{"compound": "ordered Cd0.5Zn0.5Ga2O4", "space_group": "#216", "system": "at the lattice parameters of CdZnIn4O8", "method": "PBEsol", "VRH shear modulus G [GPa]": 26.89, "Young's modulus (Voigt–Reuss–Hill average) [GPa]": 70.46, "c11 [GPa]": 75.77, "c12 [GPa]": 54.96, "c44 [GPa]": 49.69}
{"compound": "GaP", "method": "LDA", "VRH shear modulus G [GPa]": 56.40, "Young's modulus (Voigt–Reuss–Hill average) [GPa]": 139.9, "c11 [GPa]": 142.8, "c12 [GPa]": 63.50, "c44 [GPa]": 71.38, "observed": "shear modulus 56 GPa (polycrystal, 298 K), Young's modulus 140 GPa, C11 141.2 GPa (single crystal, 300 K), C12 62.53 GPa (single crystal, 300 K), C44 70.47 GPa (single crystal, 300 K)"}
{"compound": "ordered GaTe0.25Se0.25S0.5", "space_group": "#6", "method": "PET-OMat-S (machine-learned potential)", "VRH shear modulus G [GPa]": 13.20, "Young's modulus (Voigt–Reuss–Hill average) [GPa]": 34.65, "Poisson's ratio (Voigt–Reuss–Hill average)": 0.312, "polycrystalline longitudinal sound velocity [km s⁻¹]": 3.387, "shear sound speed (polycrystalline) [km s⁻¹]": 1.770, "Debye temperature Θ_D from the average sound velocity [K]": 196.3}
{"compound": "HgBe4SSe4", "space_group": "#44", "method": "PBEsol", "VRH shear modulus G [GPa]": 41.34, "Young's modulus (Voigt–Reuss–Hill average) [GPa]": 104.9, "Poisson's ratio (Voigt–Reuss–Hill average)": 0.269, "polycrystalline longitudinal sound velocity [km s⁻¹]": 4.962, "shear sound speed (polycrystalline) [km s⁻¹]": 2.792}
{"compound": "NiO", "space_group": "#216", "system": "at the lattice parameters of ZnO", "method": "MACE-MPA-0 (machine-learned potential)", "VRH shear modulus G [GPa]": 37.93, "Young's modulus (Voigt–Reuss–Hill average) [GPa]": 103.7, "c11 [GPa]": 163.1, "c12 [GPa]": 113.6, "c44 [GPa]": 50.53, "observed": "unstrained NiO (Fm-3m): shear modulus 84 GPa (298 K, fully dense), Young's modulus 231.9 GPa (single crystal, 298 K)"}
{"compound": "FePt2Ni9", "space_group": "Cmmm", "method": "SevenNet-0 (machine-learned potential)", "VRH shear modulus G [GPa]": 54.57, "Young's modulus (Voigt–Reuss–Hill average) [GPa]": 150.6}
{"compound": "ordered GeS0.25Se0.25Te0.5", "space_group": "#12", "method": "MACE-MPA-0 (machine-learned potential)", "VRH shear modulus G [GPa]": 32.54, "Young's modulus (Voigt–Reuss–Hill average) [GPa]": 81.82}
{"compound": "CdCuO2", "space_group": "#123", "method": "CHGNet 0.3.0 (machine-learned potential)", "VRH shear modulus G [GPa]": 35.88, "Young's modulus (Voigt–Reuss–Hill average) [GPa]": 99.00, "c11 [GPa]": 198.2, "c12 [GPa]": 120.0, "c13 [GPa]": 104.4, "c33 [GPa]": 182.1}
{"compound": "cubic perovskite ScLaO3", "space_group": "Pm-3m", "system": "on the lattice of ScInO3", "method": "SevenNet-0 (machine-learned potential)", "VRH shear modulus G [GPa]": 85.31, "Young's modulus (Voigt–Reuss–Hill average) [GPa]": 217.5, "c11 [GPa]": 312.5, "c12 [GPa]": 84.89, "c44 [GPa]": 70.24, "Poisson's ratio (Voigt–Reuss–Hill average)": 0.275}
{"compound": "Au3Al", "space_group": "#221", "system": "at the lattice parameters of Au3Mg", "method": "PET-OMAD-S (machine-learned potential)", "VRH shear modulus G [GPa]": 8.35, "Young's modulus (Voigt–Reuss–Hill average) [GPa]": 24.55, "c11 [GPa]": 144.8, "c12 [GPa]": 130.5, "c44 [GPa]": 9.29, "Poisson's ratio (Voigt–Reuss–Hill average)": 0.470}
{"compound": "Pd3AuCu4", "space_group": "Pmm2", "method": "EAM (force field)", "VRH shear modulus G [GPa]": 36.35, "Young's modulus (Voigt–Reuss–Hill average) [GPa]": 100.6, "Poisson's ratio (Voigt–Reuss–Hill average)": 0.384, "polycrystalline longitudinal sound velocity [km s⁻¹]": 4.067, "shear sound speed (polycrystalline) [km s⁻¹]": 1.767, "Debye temperature Θ_D from the average sound velocity [K]": 248.1}
{"compound": "Ga3PAsSb", "space_group": "#8", "method": "PET-OMat-S (machine-learned potential)", "VRH shear modulus G [GPa]": 37.63, "Young's modulus (Voigt–Reuss–Hill average) [GPa]": 92.62, "Poisson's ratio (Voigt–Reuss–Hill average)": 0.231, "Vickers hardness (empirical model) [GPa]": 5.682, "polycrystalline longitudinal sound velocity [km s⁻¹]": 4.683, "shear sound speed (polycrystalline) [km s⁻¹]": 2.771}
{"compound": "InNaSe", "space_group": "#123", "method": "SevenNet-0 (machine-learned potential)", "VRH shear modulus G [GPa]": 6.53, "Young's modulus (Voigt–Reuss–Hill average) [GPa]": 16.17, "c11 [GPa]": 21.28, "c12 [GPa]": 12.23, "c13 [GPa]": -2.82, "c33 [GPa]": 36.96}
{"compound": "HgInGaTe4", "space_group": "#39", "method": "PET-MAD-S 1.6+D3(BJ) (machine-learned potential)", "VRH shear modulus G [GPa]": 16.54, "Young's modulus (Voigt–Reuss–Hill average) [GPa]": 41.88, "frequency of the highest optical mode at Γ in the computed cell [1/cm]": 217.1, "energy difference ΔE with respect to the I-4 ordered configuration [meV atom⁻¹]": 15.60}
{"compound": "AlBNP", "space_group": "#156", "system": "5 GPa", "method": "PET-OMAD-S+D3(BJ) (machine-learned potential)", "VRH shear modulus G [GPa]": 100.9, "Young's modulus (Voigt–Reuss–Hill average) [GPa]": 257.7, "c11 [GPa]": 362.7, "c12 [GPa]": 113.5, "c13 [GPa]": 87.24, "c33 [GPa]": 432.7}
{"compound": "TaNb7C8", "space_group": "Fmm2", "method": "MACE-MPA-0 (machine-learned potential)", "VRH shear modulus G [GPa]": 82.86, "Young's modulus (Voigt–Reuss–Hill average) [GPa]": 229.4, "Poisson's ratio (Voigt–Reuss–Hill average)": 0.384, "polycrystalline longitudinal sound velocity [km s⁻¹]": 7.339, "shear sound speed (polycrystalline) [km s⁻¹]": 3.182, "Debye temperature Θ_D from the average sound velocity [K]": 470.5}
{"compound": "ordered YGa1.5Al0.5N3", "space_group": "#8", "method": "PET-OMAD-S (machine-learned potential)", "VRH shear modulus G [GPa]": 59.14, "Young's modulus (Voigt–Reuss–Hill average) [GPa]": 157.0, "Poisson's ratio (Voigt–Reuss–Hill average)": 0.327, "polycrystalline longitudinal sound velocity [km s⁻¹]": 6.603, "shear sound speed (polycrystalline) [km s⁻¹]": 3.345, "Debye temperature Θ_D from the average sound velocity [K]": 474.3}
{"compound": "HfWTa2Si4", "space_group": "#6", "method": "PET-OMat-S (machine-learned potential)", "VRH shear modulus G [GPa]": 96.64, "Young's modulus (Voigt–Reuss–Hill average) [GPa]": 248.9, "Poisson's ratio (Voigt–Reuss–Hill average)": 0.288, "polycrystalline longitudinal sound velocity [km s⁻¹]": 5.384, "shear sound speed (polycrystalline) [km s⁻¹]": 2.940, "Debye temperature Θ_D from the average sound velocity [K]": 391.2}
{"compound": "Mo3Co", "space_group": "#123", "method": "PET-OMat-S (machine-learned potential)", "VRH shear modulus G [GPa]": 72.62, "Young's modulus (Voigt–Reuss–Hill average) [GPa]": 197.1, "c11 [GPa]": 348.2, "c12 [GPa]": 139.3, "c13 [GPa]": 200.3, "c33 [GPa]": 292.6}
{"compound": "PbSi5Ge5C", "space_group": "#8", "method": "GFN1-xTB (tight binding)", "VRH shear modulus G [GPa]": 38.96, "Young's modulus (Voigt–Reuss–Hill average) [GPa]": 100.8, "Poisson's ratio (Voigt–Reuss–Hill average)": 0.294, "polycrystalline longitudinal sound velocity [km s⁻¹]": 5.411, "shear sound speed (polycrystalline) [km s⁻¹]": 2.923, "Debye temperature Θ_D from the average sound velocity [K]": 347.0}
{"compound": "half-Heusler LiZnAs", "space_group": "#216", "method": "rSCAN", "VRH shear modulus G [GPa]": 46.77, "Young's modulus (Voigt–Reuss–Hill average) [GPa]": 111.7, "c11 [GPa]": 115.1, "c12 [GPa]": 33.75, "c44 [GPa]": 51.32}
{"compound": "Ta3Al", "space_group": "#223", "method": "PET-OMAD-S (machine-learned potential)", "VRH shear modulus G [GPa]": 65.65, "Young's modulus (Voigt–Reuss–Hill average) [GPa]": 174.3, "c11 [GPa]": 308.4, "c12 [GPa]": 98.56, "c44 [GPa]": 47.52, "Poisson's ratio (Voigt–Reuss–Hill average)": 0.328}
{"compound": "AlBNSb", "space_group": "#156", "method": "SevenNet-0 (machine-learned potential)", "VRH shear modulus G [GPa]": 34.04, "Young's modulus (Voigt–Reuss–Hill average) [GPa]": 89.42, "c11 [GPa]": 119.1, "c12 [GPa]": 48.69, "c13 [GPa]": 61.00, "c33 [GPa]": 146.0}
{"compound": "Si5C3Ge2", "space_group": "#160", "method": "PET-MAD-S 1.6 (machine-learned potential)", "VRH shear modulus G [GPa]": 78.25, "Young's modulus (Voigt–Reuss–Hill average) [GPa]": 196.0, "c11 [GPa]": 213.3, "c12 [GPa]": 55.57, "c13 [GPa]": 91.47, "c33 [GPa]": 324.2}